DFT results

* Ta8C5 [R-3m, rhombohedral], [0001] axis strained uniaxially by -1.5%: MACE-MPA-0 (machine-learned potential) cell volume per atom 12.9 Å^3/atom
* SrZnO2 [P4/mmm]: GGA-PBE formation energy -1.75 eV per atom
* CsCl-type YAu: GGA-PBEsol N(E) within ~0.2 eV of EF 0.604 states/eV per atom, average Fermi velocity 6.070 10⁵ m/s
* HfTi2SiO8 [Pmm2, orthorhombic]: PW91 (remark: doubtful: it includes the strain energy of another functional's geometry) formation energy -2.98 eV per atom
* diamond cubic silicon [Fd-3m, cubic]: DFT-LDA (remark: without LO-TO splitting) ω_max(Γ) 520 cm⁻¹ [measured: highest zone-centre phonon 520 cm⁻¹ (diamond cubic, single crystal, micro-Raman)]
* 3R-CuRhO2: GGA-PBEsol electron band mass 0.52 m0
* GeBi2Sb2Te7 [P3m1], +1.5% shear strain between [1-100] and [0001]: rev-vdW-DF2 calculated minimum direct band gap 0.247 eV
* TiSSe, sheet: GGA-PBEsol lowest optical-branch frequency at the BZ center (negative for an imaginary mode) 126.5 cm⁻¹